Computed values

Formula	Symmetry	System	Theory	Remark	Result	experimental value
YRh4B4	P42/nmc	-	N12	-	N(E) within ~0.4 eV of EF 0.423 states/eV per atom	-
Ga2BN3(100)	Imm2	film thickness 4.4 Å	vdW-DF2	doubtful: it includes the strain energy of another functional's geometry	specific surface energy 1.5 J m-2	-
Ga3P2As	C2/m	neutral Ga monovacancy (next to 1 Ga and 3 P), supercell size: 36 atoms	HSE06	doubtful: a missing or small moment may come from starting with too little spin, or none	net spin magnetisation per cell 0.000 Bohr magnetons; maximum atom-resolved spin moment 0.000 Bohr magnetons	-
L10 NiFe	P4/mmm	Ge substituting for Ni, 25% Ge	PBEsol+DMFT	-	maximum dynamically screened moment of a d shell in the paramagnetic state 1.988 Bohr magnetons; largest instantaneous d-electron local moment 2.438 Bohr magnetons	-
Y2FeIn8	Cmmm	Hg substituting for In (site 2 of 3), 1 in 24	PBEsol	doubtful: the cells may be in different spin or electronic states, so their differences needn't come from the stated change	net spin magnetisation per cell 0.920 Bohr magnetons	-
AgZnPS4	I-4	(100) surface, 5.7 Å film	GAM	-	valence band maximum below the vacuum level 6.2 eV	-
La2Mn3RhP4	P-4m2	-	OFR2	-	N(E) within ~0.4 eV of EF 0.804 states/eV per atom	-
MgGeAs2	I-42d	Zn atom occupying a Mg lattice site, 1 of 8 replaced	PBEsol	-	energy of substitution 0.6 eV	-
Fe2NiGa	F-43m	-	PBEsol	-	a-axis lattice constant 5.668 Å	a = 5.776 Å (inverse Heusler, Hg2CuTi type, XRD refinement)
Ag5CuAl4	Pm	neutral Ag monovacancy (site 5 of 5), supercell size: 40 atoms	BEEF-vdW	-	N(E) within ~0.4 eV of EF 0.258 states/eV per atom	-
FeAl6	Cmcm	Hf atom occupying an Al lattice site (site 2 of 3), 1 of 24 replaced	PBEsol	-	N(E) within ~0.4 eV of EF 0.364 states/eV per atom	-
Cs2GeBr5I	I4mm	-	PET-OMat-S (machine-learned potential)	-	G_VRH 3.56 GPa; aggregate Young's modulus Y (VRH) 9.27 GPa; elastic stiffness constant C11 13.81 GPa; elastic stiffness constant C12 4.00 GPa; elastic stiffness constant C13 5.91 GPa; elastic stiffness constant C33 10.96 GPa	-
HfTiC2	-	(100) film, about 10 Å thick ({110} on the underlying cubic axes), with Cr for the outermost Ti	PBEsol	-	N(E) within ~0.2 eV of EF 0.380 states/eV per atom; spin polarization near EF 13.02 %; maximum atom-resolved spin moment 1.452 Bohr magnetons	-
Co4Ni5(100)	I4/mmm	film thickness 14.7 Å	r2SCAN	-	N(E) within ~0.2 eV of EF 0.939 states/eV per atom; spin polarization near EF -71.72 %; maximum atom-resolved spin moment 2.115 Bohr magnetons	-
Ni5Si3	P63/mcm	neutral Ni monovacancy (5-fold site), supercell size: 32 atoms, chemical potential limit: Ni-rich	optB88-vdW	doubtful: it includes the strain energy of another functional's geometry	defect formation enthalpy ΔHf 0.9 eV	-
CaZnO2	Pnma	Bi substituting for Ca, 1 in 8	PBEsol	-	energy of substitution 5.8 eV	-
NiCu3	C2/m	neutral Cu monovacancy (site 2 of 3), supercell size: 32 atoms, chemical potential limit: Ni-rich	HSE06	doubtful: it includes the strain energy of another functional's geometry	defect formation enthalpy ΔHf 1.3 eV	-
Ga2AlB3As6	P1	Te substituting for As (site 5 of 6), 1 in 24	PBEsol+D3	doubtful: it includes the strain energy of another functional's geometry	energy of substitution 1.2 eV	-
Au2Sn3	P63/mmc	-	PBEsol	-	B0 82 GPa	-
BaLaF5	C2/c	neutral La-on-Ba antisite defect, supercell size: 28 atoms	r2SCAN	-	net spin magnetisation per cell 1 Bohr magnetons; maximum atom-resolved spin moment 0.263 Bohr magnetons	-
Zn2AlNO2	Cmc21	-	PBEsol	-	hole conductivity effective mass (directional harmonic mean) 0.976 m₀; G_VRH 61.67 GPa; aggregate Young's modulus Y (VRH) 163.7 GPa; Poisson's ratio (Voigt–Reuss–Hill average) 0.327; longitudinal wave speed cL in a polycrystal 6.928 km s⁻¹	-
TbAu2Si2	I4/mmm	neutral Si-on-Au antisite, 25-atom cell, from the pure elements	SevenNet-0 (machine-learned potential)	-	defect formation enthalpy ΔHf 1.1 eV	-
Ba2IrCu	R3m	neutral Cu monovacancy, supercell size: 28 atoms	r2SCAN	-	average displacement of first-nearest-neighbor atoms away from the defect site 0.221 Å; maximum displacement of a host atom from its unrelaxed position 0.222 Å	-
PtPd3Te8	P-3m1	In substituting for Pd (site 2 of 2), 1 in 9	AM05	doubtful: it includes the strain energy of another functional's geometry	energy of substitution 0.7 eV	-
Cu2AlBSe4(100)	I-4	film thickness 5.4 Å	HISS+SOC	doubtful: the cells may differ in a second way, such as a distortion that only some of them made, so their differences needn't come from the stated change	calculated band gap 2.2 eV	-
IrCo3Si2	Pmc21	neutral Si-on-Co antisite defect (next to 4 Co, 4 Ir and 5 Si), supercell size: 24 atoms	r²SCAN+rVV10	-	N(E) within ~0.4 eV of EF 0.445 states/eV per atom; spin polarization near EF -20.22 %; net spin magnetisation per cell 7.218 Bohr magnetons; maximum atom-resolved spin moment 1.591 Bohr magnetons	-
BaSn2F5I	Pmma	neutral I monovacancy, 36 atoms per supercell, pure elements as reference	HSE06	doubtful: it includes the strain energy of another functional's geometry	defect formation enthalpy ΔHf 3.1 eV	-
Pd2InO4	C2/c	Sn atom occupying an In lattice site, 1 of 4 replaced	AM05	-	N(E) within ~0.4 eV of EF 0.222 states/eV per atom	-
La2PtAl(11-20)	R3m	film thickness 6.8 Å	HSE06	-	calculated band gap 0.0 eV	-
BiSbSTe2	Cm	-	PET-OMAD-S+D3(BJ) (machine-learned potential)	without LO-TO splitting	maximum zone-center phonon frequency (no LO-TO splitting) 211 cm^-1	-
ZrGe2Si3N8	Cc	-	HSE06	-	a-axis lattice constant 8.045 Å; b-axis lattice constant 14.21 Å; unit-cell parameter c 5.926 Å	-
Au4In4Sn3Bi	Pm	-	r2SCAN	-	mean atomic volume 25 Å^3/atom	-